DFT results

rhombohedral AlBiO₃ in R3c by LDA → volume 10.6 Å³/atom
rhombohedral Al₃GaIn₃P₇ in R3m by PBE0-1/3+SOC → calculated smallest direct gap 3.004 eV
orthorhombic CuHfIr in Cmcm, (010) plane strained biaxially by +0.8% by PBEsol → density of states within about 0.2 eV of the Fermi level 0.585 states/eV per atom, energy relative to the unstrained cell 1.801 meV/atom, mean in-plane stress, positive in tension 2.252 GPa
tetragonal F₄H₂KTl in I422 by RPA@r2SCAN → formation energy -2.04 eV/atom
half-Heusler RuSbTa, [001] axis strained uniaxially by +3.6% by r2SCAN → density 11.34 g/cm³, mean distance to the nearest neighbour 2.679 Å, shortest distance from Ta to its first shell of neighbours 2.679 Å, longest distance from Ta to its first shell of neighbours 2.679 Å, mean transverse strain -1.129 %
rhombohedral BaCa₂O₆Se in R3̄ by r2SCAN+D4 → mean electronic relative permittivity 3.559, long-wavelength refractive index (mean over directions) 1.887, birefringence (extraordinary less ordinary index) -0.014
tetragonal Ag₃CuS₄Tl₄ in I4̄2m by rVV10 → highest zone-centre vibration of the computed cell 217.2 cm⁻¹
rhombohedral As₄Ga₅Sb in R3m by GFN1-xTB (tight binding) → bulk modulus 56 GPa
tetragonal Ga₂NiSe₄ in I4̄2m by PBEsol+SOC → density of states within about 0.4 eV of the Fermi level 0.674 states/eV per atom, largest spin moment on one atom 0.703 μB, largest orbital moment on one atom, in size 0.075 μB
tetragonal CaFe₂Si₂ in I4/mmm, [100] axis strained uniaxially by +2% by HSE06 → density of states within about 0.2 eV of the Fermi level 0.398 states/eV per atom, spin polarisation near the Fermi level -21.94 %, largest spin moment on one atom 3.057 μB
TiTaNb2 in F-43m, on the lattice of TiTaW2 by LDA → density of states within about 0.2 eV of the Fermi level 1.675 states/eV per atom, mean Fermi velocity 4.355 10⁵ m/s
rhombohedral Ba₄CaSe₅ in R3̄m by PBEsol → volume 33.0 Å³/atom
CeAu2In in Fm-3m by PBEsol → formation energy -0.63 eV/atom
Ba4Y3LuO10 in Cm, -3% biaxial strain in the (010) plane, other dimensions held by PET-OMat-S (machine-learned potential) → energy relative to the unstrained cell 22.48 meV/atom, mean in-plane stress, positive in tension -6.853 GPa
tetragonal Pd₄W in I4/m by LDA → volume 14.2 Å³/atom
rhombohedral ClFK₂ in R3̄m by TASK → calculated band gap 8.61 eV
orthorhombic-II hafnium oxide, [010] axis strained uniaxially by -2% by PBEsol (remark: without LO-TO splitting) → highest zone-center phonon 696 cm-1 [experimental value: unstrained HfO2 (P21/c): highest zone-centre phonon 773 cm⁻¹ (Raman scattering)]
tetragonal O₆SbScSr₂ in I4/m by r2SCAN → formation energy -2.97 eV/atom
orthorhombic BaGeZn in Cmcm by HSE06 → calculated band gap 0.00 eV
L10 MnPd, [001] axis strained uniaxially by +1% by rSCAN → density of states within about 0.4 eV of the Fermi level 0.337 states/eV per atom, largest spin moment on one atom 4.119 μB [experimental value: unstrained MnPd (CuAuI type, P4/mmm): ordered moment 4.4 μB (for Mn, 298 K, neutron diffraction)]
monoclinic AuCFe₂ in C2/m by PBEsol+DMFT → calculated band gap 0.00 eV
monoclinic CdGaInSe₂Te₂ in C2 by r2SCAN → shortest distance from Ga to its first shell of neighbours 2.434 Å, longest distance from Ga to its first shell of neighbours 2.622 Å
Mg3P2 in P-3m1 by r2SCAN → elastic constant C13 31.13 GPa, elastic constant C33 112.5 GPa, elastic constant C44 32.64 GPa, Poisson's ratio (Hill average) 0.302, longitudinal speed of sound in a polycrystal 6.802 km/s, transverse speed of sound in a polycrystal 3.626 km/s
rhombohedral Bi₂HfO₆Sr in R3 by PBEsol (remark: doubtful) → hole mass (harmonic mean over directions) 2.596 m_e